{"compound": "HfSi7C8", "space_group": "P3m1", "method": "GFN1-xTB (tight binding)", "volume [Å^3/atom]": 11.9}
{"compound": "zinc blende GaN", "space_group": "F-43m", "lab value": "C11 = 285 GPa (4.7 K, picosecond acoustics); GaN (F-43m): Young's modulus = 293 GPa (film, Berkovich nanoindentation), C12 = 149 GPa (film, 515 nm, 295 K, surface Brillouin scattering), C44 = 157.7 GPa (film, 515 nm, 295 K, surface Brillouin scattering); GaN (hexagonal, P63mc): shear modulus = 121 GPa (Voigt average of measured single-crystal stiffnesses)", "method": "DFT (PBEsol)", "Voigt–Reuss–Hill shear modulus [GPa]": 106.9, "Hill-averaged Young's modulus [GPa]": 269.7, "second-order elastic constant C11 [GPa]": 271.1, "second-order elastic constant C12 [GPa]": 146.8, "second-order elastic constant C44 [GPa]": 153.8}
{"compound": "tetragonal PbTiO3", "space_group": "P4mm", "system": "+0.8% biaxial strain in the (110) plane", "lab value": "unstrained PbTiO3 (P4mm): volume = 12.66 Å³/atom (90 K, diffraction)", "method": "DFT (PBEsol)", "volume [Å^3/atom]": 12.8}
{"compound": "Nb3AsP2", "space_group": "C2", "system": "+2.4% isotropic strain within the (100) plane", "method": "HSE03", "calculated VBM–CBM gap [eV]": 0.00}
{"compound": "RuCo3N", "space_group": "C2", "method": "DFT (PBEsol)", "remark": "doubtful: it includes the strain energy of another functional's geometry", "formation energy per atom [eV/atom]": 0.26}
{"compound": "RhCuAl6", "space_group": "P-6m2", "system": "at 2.5 GPa", "method": "PET-OMAD-S (machine-learned potential)", "volume [Å^3/atom]": 14.9}
{"compound": "Mg2MnRhNi4C2", "space_group": "I4/mmm", "method": "PET-OMat-S (machine-learned potential)", "remark": "not the ground state; without LO-TO splitting", "top zone-centre optical mode [cm⁻¹]": 777}
{"compound": "CdS", "space_group": "P6_3mc", "lab value": "CdS (sphalerite, F-43m): band gap = 2.42 eV (298 K)", "method": "WC", "calculated direct band gap [eV]": 1.002}
{"compound": "FeGa4", "space_group": "Im-3m", "method": "MACE-MPA-0 (machine-learned potential)", "bulk modulus B [GPa]": 92}
{"compound": "Zr3N4", "space_group": "I-43d", "method": "DFT (r2SCAN)", "orientationally averaged effective hole mass (harmonic average) [mₑ]": 1.263}
{"compound": "GeBi2Ga2Te7", "space_group": "P3m1", "system": "at 6 GPa", "method": "rev-vdW-DF2", "volume [Å^3/atom]": 26.7}
{"compound": "ZnMnS2", "space_group": "R3m", "method": "DFT (PBEsol)", "remark": "not the ground state", "formation energy per atom [eV/atom]": -0.60}
{"compound": "HfPtS2Se2", "space_group": "Pm", "system": "-3% uniaxial deformation along [010], cell otherwise fixed", "method": "HSE06@PBE", "calculated direct band gap [eV]": 1.088}
{"compound": "LaLuO3", "space_group": "P3m1", "system": "uniaxial strain ε = +0.75% along [11-20]", "method": "PET-OMat-S (machine-learned potential)", "remark": "without LO-TO splitting", "top zone-centre optical mode [cm⁻¹]": 515}
{"compound": "LaBiO3", "space_group": "R3c", "method": "DFT (PBEsol)", "calculated direct band gap [eV]": 3.278}
{"compound": "GeSi2N4", "space_group": "Pm", "system": "-1% biaxial strain in the (001) plane", "method": "DFT (PBE)", "length of lattice vector a [Å]": 7.732, "lattice parameter b [Å]": 2.965, "unit cell dimension c [Å]": 7.864, "crystal density [g cm⁻³]": 3.899, "average nearest-neighbor distance [Å]": 1.758, "smallest first-neighbour distance of germanium [Å]": 1.819}